DFT results

tetragonal Cd2SrBaCs4As4 [I-42m] | rMS-RPBEl | theoretical band gap 0.72 eV
tetragonal VHfGe [P4/nmm], (0 0 1) slab, 7.2 Å thick film | r²SCAN | surface energy 2.39 J/m2
hexagonal GaNiHf [P-62m], (10-10) slab, 17.6 Å thick film | optB88-vdW (remark: doubtful: it includes the strain energy of another functional's geometry) | surface energy 2.30 J/m2
orthorhombic SnPb3S4 [Amm2], neutral Sn-on-S antisite (Sn_{S}) (next to 5 Pb), 24-atom cell, chemical potentials of the pure elements | r2SCAN+rVV10 | defect formation energy 3.44 eV
orthorhombic Bi3PtBa [Pmn21], (0 1 0) slab, 6.5 Å thick film | HSE | work function 3.31 eV
tetragonal NbCs2Cl4I2 [I4/mmm] | PET-OMat-S (machine-learned potential) (remark: without LO-TO splitting) | top optical phonon 296 cm-1
orthorhombic ordered In0.6Al0.4Sb [Imm2], (1 0 0) slab, 9.0 Å thick film | HSE | theoretical smallest direct gap 1.313 eV
Sn5PbO8 [P-1] | HSE | hole mass (harmonic mean over directions) 0.845 m_e
cubic Sn2Ir [Fm-3m], Zn substituting for Sn (Zn_{Sn}), 1 in every 16 substituted | HSE (remark: doubtful: it includes the strain energy of another functional's geometry) | substitution energy 0.53 eV
monoclinic SnPb4S4Se [C2], Sb substituting for Sn (Sb_{Sn}), 1 in every 5 substituted | r2SCAN+rVV10 (remark: doubtful: the cells may differ in a second way, such as a distortion that only some of them made, so their differences needn't come from the stated change) | theoretical widest gap near the Fermi level 0.363 eV
cubic GaCo2Fe [Fm-3m] | OFR2 | theoretical band gap 0.00 eV; vs experiment: band gap 0 eV (metallic, no gap)
hexagonal Al3PtY3Ge2 [P-62m], (10-10) slab, 12.0 Å thick film | HSE (remark: doubtful: it includes the strain energy of another functional's geometry) | surface energy 1.04 J/m2